Simulation summary

Q: What does LDA give for the (010) face of monoclinic lanthanum yttrium scandium oxide (LaYSc₂O₆) (space group No. 8) (6.9 Å thick film)?
A: The CBM depth below vacuum is 2.1 eV.

Task: estimate the PBE+D3(BJ) result for the (112̄0) face of trigonal InBP₂ (space group No. 156) (7.3 Å thick film).
Answer: CBM depth below vacuum 4.2 eV

Task: estimate the optB86b-vdW result for a two-dimensional structure of orthorhombic GeSe (1L).
Answer: CBM depth below vacuum 3.5 eV
As measured, GeSe (Pnma) has an electron affinity of 4.27 eV (ionisation energy less the band gap).

Q: What does PBE give for the (110) face of zinc-blende ZnTe (4.4 Å thick film)?
A: The CBM depth below vacuum is 3.1 eV.
In the lab, ZnTe (F-43m) shows an electron affinity of 3.5 eV (300 K).

Task: estimate the PBEsol+D3(BJ) result for the (100) face of tetragonal Zn₂CdS₂Se (space group No. 119) (9.9 Å thick film).
Answer: CBM depth below vacuum 4.1 eV

Q: What does rSCAN give for the (110) face of zinc-blende GaP (9.6 Å thick film)?
A: The CBM depth below vacuum is 4.4 eV.
Measurements on it find an electron affinity of 3.74 eV ((110) face, photoemission ionisation energy less the band gap).

Q: What does PW91 give for the (110) face of cubic intermetallic RuCuAl (space group No. 216) (4.0 Å thick film)?
A: The CBM depth below vacuum is 4.3 eV.

Task: estimate the optB88-vdW result for a sheet of 1T-HfS2 (space group P-3m1) (2 layers).
Answer: CBM depth below vacuum 5.4 eV

Task: estimate the r2SCAN result for the (010) face of orthorhombic zirconium oxide (ZrO₂) (space group No. 62) (8.0 Å thick film).
Answer: CBM depth below vacuum 2.5 eV
When ZrO2 (phase not stated) is measured, the electron affinity is 2.4 eV.

Task: estimate the PBE result for the (010) surface of Ta2O5 (space group Pmmn) (19.7 Å film).
Answer: CBM depth below vacuum 4.5 eV
Experiment gives Ta2O5 (phase not stated) an electron affinity of 3.3 eV.

Q: What does HSE06@PBE give for the (110) surface of BaWO4 (space group I41/amd) (8.5 Å film)?
A: The CBM depth below vacuum is 2.2 eV.

Q: What does r²SCAN+rVV10 give for a two-dimensional structure of CdCl2-type CoCl₂ (1L)?
A: The CBM depth below vacuum is 5.3 eV.

Task: estimate the PBE result for the (111) face of vacancy-ordered double perovskite ZrCs₂I₆ (13.3 Å thick film).
Answer: CBM depth below vacuum 3.6 eV

Task: estimate the PBEsol result for the (112̄0) face of rhombohedral AlIn₄As₂Sb₃ (space group No. 160) (9.0 Å thick film).
Answer: CBM depth below vacuum 4.0 eV

Task: estimate the rev-vdW-DF2 result for a two-dimensional structure of 2H-WTe₂ (space group No. 194) (2L).
Answer: CBM depth below vacuum 3.8 eV

Q: What does PBE+D3(BJ) give for a two-dimensional structure of rhombohedral indium gallium selenide (InGaSe₂) (space group No. 160) (2L) (remark: doubtful)?
A: The CBM depth below vacuum is 4.4 eV.

Task: estimate the PBE result for a two-dimensional structure of SnSSe (remark: doubtful).
Answer: CBM depth below vacuum 5.4 eV

Task: estimate the rev-vdW-DF2 result for a two-dimensional structure of magnesium chloride (MgCl₂).
Answer: CBM depth below vacuum 3.0 eV

Q: What does PBE+D3(BJ) give for a two-dimensional structure of trigonal MoSSe (space group No. 164) (1L) (remark: doubtful)?
A: The CBM depth below vacuum is 3.6 eV.

Q: What does PBEsol give for the (010) face of Rh2O3(II)-type In₂O₃ (8.4 Å thick film)?
A: The CBM depth below vacuum is 6.0 eV.
As measured, In2O3 (Ia-3) has an electron affinity of 4.45 eV.

Task: estimate the HSE06@PBE result for the (112̄0) face of rhombohedral lithium niobium sulfide (LiNbS₃) (space group No. 161) (12.6 Å thick film).
Answer: CBM depth below vacuum 4.7 eV

Q: What does AM05 give for a (110)-oriented slab of aluminum arsenide (AlAs) (thickness of about 10 Å, with substitution of the outermost As by Sb)?
A: The CBM depth below vacuum is 4.4 eV.

Q: What does HSE06 give for the (112̄0) face of trigonal scandium indium aluminum nitride (ScInAl₂N₄) (space group No. 156) (5.0 Å thick film)?
A: The CBM depth below vacuum is 3.1 eV.

Task: estimate the LDA result for a (112̄0)-oriented slab of AlBN₂ (parent-cubic {110} orientation, thickness of about 7 Å, with replacement of the outermost aluminum by scandium).
Answer: CBM depth below vacuum 1.6 eV